ordered InTe$_{0.5}$Se$_{0.5}$ (space group P$\bar{6}$m2, hexagonal), start: r²SCAN | GW (G0W0 from r2SCAN) | calculated band gap 0.99 eV
Y$_{2}$TeSe$_{2}$ (space group Pnma, orthorhombic) | r2SCAN+rVV10 | calculated band gap 0.66 eV
HgZnO2 (space group R-3m), no spin | r2SCANh | calculated band gap 2.01 eV
SrPdIn (space group Pnma, orthorhombic) | DFT (r2SCAN) | calculated band gap 0.00 eV
SrLaInO$_{4}$ (space group Pca2$_{1}$, orthorhombic) | hybrid DFT (HSE06) | calculated band gap 4.31 eV
HgB$_{2}$C$_{8}$N$_{8}$ (space group P$\bar{3}$m1, trigonal) | HSE06+D3 | calculated band gap 6.49 eV
SrCaYBiO6 (space group P-1) | DD-r2SCANH with spin-orbit coupling | calculated band gap 4.81 eV
Sr$_{23}$Hf$_{4}$SnO$_{32}$ (space group Cmmm, orthorhombic) | G0W0 with spin-orbit coupling | calculated band gap 4.21 eV
BiIn$_{31}$O$_{48}$ (space group R3, rhombohedral) | r2SCANh | calculated band gap 1.64 eV
Hf$_{14}$ZrTcO$_{32}$ (space group P1, triclinic) | hybrid DFT (HSE06) | calculated band gap 3.69 eV
CsVOF$_{3}$ (space group Pbam, orthorhombic) | r2SCAN+rVV10 | calculated band gap 1.91 eV
Ag$_{2}$HgSiTe$_{2}$Se$_{2}$ (space group C2, monoclinic) | r2SCAN+rVV10 | calculated band gap 0.58 eV
trirutile ZnSb$_{2}$O$_{6}$ | hybrid DFT (HSE06) | calculated band gap 2.85 eV [experiment: band gap 3.31 eV (single crystal, 295 K, UV-vis absorption edge)]
Cu$_{16}$Zn$_{7}$CrSn$_{8}$S$_{32}$ (space group C2, monoclinic) | DFT (r2SCAN) | calculated band gap 0.22 eV
Nb$_{4}$Ni$_{5}$Sn$_{5}$ (space group I$\bar{4}$, tetragonal) | hybrid DFT (HSE06) | calculated band gap 0.68 eV
In$_{4}$Sb$_{2}$O$_{9}$ (space group Pbam, orthorhombic) | hybrid DFT (HSE06) | calculated band gap 3.35 eV
chalcopyrite LiAlTe$_{2}$ | hybrid DFT (HSE06) | calculated band gap 3.12 eV
stannite-type CuZn$_{2}$GaS$_{4}$ | DD-r2SCANH with spin-orbit coupling | calculated band gap 2.91 eV
Ag$_{2}$Te$_{4}$O$_{11}$ (space group P$\bar{1}$, triclinic) | hybrid DFT (HSE06) | calculated band gap 2.81 eV
ordered In$_{0.9375}$Ga$_{0.0625}$Sb (space group Cm, monoclinic) | r2SCAN+rVV10 | calculated band gap 0.09 eV
PbTi$_{2}$O$_{6}$ (space group C2/m, monoclinic) | B3LYP | calculated band gap 2.46 eV
CuAu-ordered GaAs$_{0.5}$P$_{0.5}$ | DD-r2SCANH with spin-orbit coupling | calculated band gap 1.90 eV [experiment: GaAs0.5P0.5 (alloy, F-43m): band gap 2.0 eV (300 K)]
RbYS2 (space group R-3m), start: r²SCAN | GW (G0W0 from r2SCAN) | calculated band gap 4.06 eV [experiment: RbYS2 (R-3m): band gap 4.04 eV (doped, band edge in photoluminescence excitation)]
MgGa$_{2}$SiN$_{4}$ (space group I$\bar{4}$2m, tetragonal) | r2SCAN+rVV10 | calculated band gap 3.32 eV